Simulation summary

1. RbBr3 (I4/mcm): HSE06 calculated direct band gap 3.05 eV
2. CuScSe₂ (P3m1, No. 156): r²SCAN+rVV10 shear modulus 32 GPa, Young's modulus of elasticity 84 GPa
3. Li₅Cr₂H₁₃ (C2/m, No. 12): r²SCAN formation energy -0.23 eV atom⁻¹
4. MnFeRe₂O₈ (P1̄, No. 2): r²SCAN+U ρ_calc 7.49 g/cm^3, decomposition energy ΔEd (compound minus competing phases) 38 meV/atom
5. Cu3ZnSb2 (P-4m2): r²SCAN volume 16.9 A^3/atom
6. K₃Au₃Sb₂ (R3̄m, No. 166): HSE06 volume 31.4 A^3/atom; vs experiment: volume 29.83 Å³/atom (diffraction)
7. LuZrCo₄B₄ (P4/mmm, No. 123): r²SCAN net magnetic moment μ 0.00 μ_B/atom
8. NaAgO2 (C2/m): r²SCAN+rVV10 volume 12.6 A^3/atom